Calculated properties

Within r²SCAN+rVV10, an A15 triniobium tin(321) slab is found to have a surface energy of 2.4 J/m².
CrSiTe3 (R-3) (scheme: MBD-FI, parts: layers) was studied in HSE06 without dispersion (on r²SCAN+rVV10's structures), where its exfoliation energy in HSE06 without a dispersion term equals -0.9 meV/Å².
Ba₂SrUO₆ (Fm3̄m, no. 225) was studied in a search for surface states (r²SCAN) (remark: a learned potential puts a cut that couldn't be used 0.10 J/m² lower; the crystal distorts in a learned potential), where its computed semilocal surface band gap equals 1.72 eV.
MgCrO4 (C2/m) was studied in DFT (r2SCAN) (remark: without LO-TO splitting), where its highest zone-center phonon equals 1029 cm⁻¹.
monoclinic magnesium tungsten oxide was studied in hybrid DFT (HSE06), where its computed band gap equals 4.9 eV. As measured, it has a band gap of 4.95 eV (77 K, excitation threshold of thermally stimulated luminescence).
Within an optimally tuned hybrid (PBE-based, with a spin-orbit correction), Ca₃MgTe₄ (Cmmm, no. 65) is found to have a computed excess of the least direct gap over the band gap, by the optimally tuned hybrid of 0.21 eV.
Within DFT (PBEsol), Ni5SbTe2 (I4/mmm) is found to have a computed band gap of 0.0 eV.
Within DFT (r2SCAN), spinel cadmium gallate (Fd3̄m, no. 227) is found to have a shear modulus of 59 GPa and a Young's modulus of 159 GPa.